Computed values

compound	space group	system	functional	remark	result	experimental value
SrCu	No. 166	-	vdW-DF2	-	volume 33 Å³ per atom	-
Pb<sub>3</sub>Sn<sub>2</sub>Se<sub>4</sub>Te	No. 160	-	HSE03	-	theoretical smallest direct gap 0.312 eV	-
HfTiW	Imma	-	HISS	-	density of states within about 0.2 eV of the Fermi level 1.391 states/eV per atom	-
BiAsSe	No. 12	at p = 1.5 GPa	HSE06+D3(BJ)	-	volume 25 Å³ per atom	-
roquesite (copper indium disulfide)	-	under biaxial strain of -3% in the (100) plane	AM05	without LO-TO splitting	highest zone-center phonon frequency 328 cm⁻¹	unstrained CuInS2 (I-42d): highest zone-centre phonon = 328 cm⁻¹ (infrared spectroscopy)
InTi4SiC2	No. 187	-	mBEEF	-	density of states within about 0.2 eV of the Fermi level 0.393 states/eV per atom	-
Nb<sub>2</sub>PtNi	No. 123	-	r²SCAN-L	doubtful	mean Fermi velocity 4.395 10⁵ m/s	-
Ti<sub>4</sub>Al	No. 87	fixed Zr<sub>4</sub>Al cell	r2SCAN	-	density of states within about 0.2 eV of the Fermi level 1.128 states/eV per atom; spin polarisation near the Fermi level 5.48 %; largest spin moment on one atom 0.485 μB; Drude plasma energy (mean over directions) 2.531 eV; Drude plasma energy (in the basal plane) 2.417 eV; Drude plasma energy (along c) 2.745 eV	-
Y<sub>2</sub>SeH<sub>4</sub>	No. 166	-	PBEsol	-	elastic constant C13 32.70 GPa; elastic constant C33 182.3 GPa; elastic constant C44 49.52 GPa; Poisson's ratio (Hill average) 0.213; longitudinal speed of sound in a polycrystal 5.808 km/s; transverse speed of sound in a polycrystal 3.507 km/s	-
Zr2GaC	R3m	-	HISS	-	density of states within about 0.2 eV of the Fermi level 0.218 states/eV per atom; mean Fermi velocity 6.781 10⁵ m/s	-
TaTiMo<sub>2</sub>P<sub>4</sub>	No. 38	-	PBEsol	-	formation energy -0.9 eV per atom	-
YPd<sub>2</sub>Al	No. 194	-	r2SCAN	-	lattice constant a 4.349 Å; lattice constant c 9.139 Å; density 7.293 g/cm³; mean distance to the nearest neighbour 2.698 Å; shortest distance from Y to its first shell of neighbours 2.965 Å; longest distance from Y to its first shell of neighbours 2.993 Å	a = 4.339, c = 9.105 Å (single crystal, single-crystal X-ray diffraction)
HfPtGe	No. 189	-	rev-vdW-DF2	-	formation energy -0.8 eV per atom	-
B<sub>2</sub>NP	No. 26	-	PET-MAD-S 1.6+D3(BJ) (machine-learned potential)	-	formation energy -0.5 eV per atom	-
Sc<sub>2</sub>GaAlN<sub>4</sub>	No. 10	uniaxially strained by +2% along [100]	PBEsol	-	theoretical band gap 1.1 eV	-
K<sub>2</sub>Na<sub>2</sub>OSe	No. 99	under biaxial strain of -0.8% in the (100) plane	PET-OMat-S (machine-learned potential)	-	energy relative to the unstrained cell 0.533 meV/atom; mean in-plane stress, positive in tension -0.459 GPa	-
AgZr4InC2	P-6m2	-	AM05	-	density of states within about 0.2 eV of the Fermi level 0.603 states/eV per atom	-
Pt<sub>5</sub>Ag	No. 123	-	HSE06	doubtful	density of states within about 0.2 eV of the Fermi level 0.899 states/eV per atom	-
Hf<sub>2</sub>Nb<sub>2</sub>C<sub>3</sub>N	No. 47	-	HSE06	-	volume 12 Å³ per atom	-
BaPt<sub>3</sub>	No. 166	-	PBEsol	-	bulk modulus 87 GPa	-
HfTaVSi6	P2	-	r2SCAN	-	lattice constant a 4.729 Å; lattice constant b 6.556 Å; lattice constant c 4.774 Å; density 7.458 g/cm³; mean distance to the nearest neighbour 2.536 Å; β of the conventional cell 119.4 °	-
LuPdCuSn	F-43m	-	PET-MAD-S 1.6 (machine-learned potential)	-	volume 18 Å³ per atom	-
w-boron nitride	No. 186	under biaxial strain of -1% in the (11-20) plane	PET-OMat-S (machine-learned potential)	-	mean lattice thermal conductivity at 300 K 693.8 W/(m K); lattice thermal conductivity across the c axis at 300 K 712.0 W/(m K); lattice thermal conductivity along the c axis at 300 K 657.4 W/(m K); mean lattice thermal conductivity at 300 K with a single isotope of each element 1273 W/(m K)	unstrained BN (cubic, F-43m): thermal conductivity = 600 W/(m K) (300 K); unstrained BN (hexagonal (α-BN), P63/mmc): thermal conductivity = 2.9 W/(m K) (along c); unstrained BN (hexagonal, P63/mmc): thermal conductivity = 400 W/(m K) (in the basal plane, 298 K, bulk, approximate)
PdIn<sub>2</sub>	No. 140	-	mBEEF	doubtful	density of states within about 0.2 eV of the Fermi level 0.342 states/eV per atom	-
MgAgBi	No. 129	-	r2SCAN	without LO-TO splitting	highest zone-center phonon frequency 176 cm⁻¹	-
InGaB<sub>2</sub>P<sub>4</sub>	No. 38	-	r2SCAN	without LO-TO splitting	highest zone-center phonon frequency 667 cm⁻¹	-
CrCu<sub>5</sub>	No. 65	-	AM05	not the ground state; doubtful: it includes the strain energy of another functional's geometry	formation energy 0.2 eV per atom	-
NaLi<sub>2</sub>WO<sub>3</sub>F<sub>3</sub>	No. 146	-	HSE06	-	formation energy -2.6 eV per atom	-
BaSrB<sub>2</sub>Se<sub>5</sub>	No. 1	-	r2SCAN	-	lowest optical phonon at the zone centre (negative if imaginary) 43.79 cm⁻¹; mean electronic relative permittivity 4.378; long-wavelength refractive index (mean over directions) 2.092	-
TaPtTl	No. 216	-	LDA	-	volume 20 Å³ per atom	-
LaLuNb<sub>2</sub>O<sub>8</sub>	No. 8	under biaxial strain of -1% in the (001) plane	PBEsol	-	energy relative to the unstrained cell 1.917 meV/atom; mean in-plane stress, positive in tension -2.307 GPa	-
Ba<sub>2</sub>ZrPdO<sub>6</sub>	No. 225	-	HSE06	doubtful	mean electron effective mass 0.39 electron masses	-